Q: What does DFT (PBE) give for Hf2Ir2Zn (P4/mbm, No. 127)?
A: The ΔE_f is -0.64 eV/atom.

Task: estimate the r2SCAN+rVV10 result for Li2MgO4Zr (I-4m2, No. 119).
Answer: ΔE_f -2.99 eV/atom

Task: estimate the r2SCAN meta-GGA result for SnTi3 (Pm-3m, No. 221).
Answer: ΔE_f -0.30 eV/atom

Q: What does r2SCAN meta-GGA give for Cr2FeKO8 (C2/m, No. 12)?
A: The ΔE_f is -1.89 eV/atom.

Task: estimate the r2SCAN meta-GGA result for CaCeF6 (Fm-3m, No. 225).
Answer: ΔE_f -4.03 eV/atom

Q: What does DFT (PBE) give for B3CNb2Ta2 (Cmcm, No. 63)?
A: The ΔE_f is -0.73 eV/atom.

Task: estimate the r2SCAN meta-GGA result for Ag2AuP2Rb3 (C2/m, No. 12).
Answer: ΔE_f -0.47 eV/atom

Task: estimate the r2SCAN meta-GGA result for NNaSn (P63mc, No. 186).
Answer: ΔE_f -0.16 eV/atom

Experiment gives VS (phase not stated) a formation enthalpy of -188 kJ/mol (298 K).
Task: estimate the r2SCAN+D4 result for VS (vanadium monosulfide) (Cmcm, No. 63).
Answer: ΔE_f -1.34 eV/atom

Task: estimate the r2SCAN meta-GGA result for FeGeNb (P-62m, No. 189).
Answer: ΔE_f -0.35 eV/atom

Task: estimate the r2SCAN+rVV10 result for BaBi2K2Mg (Pmc21, No. 26).
Answer: ΔE_f -0.77 eV/atom

Experimentally, LiFeO2 (alloy, Fm-3m) has a formation enthalpy of -750.7 kJ/mol (solution calorimetry).
Task: estimate the r2SCAN+U result for gamma-lithium iron(III) oxide.
Answer: ΔE_f -1.95 eV/atom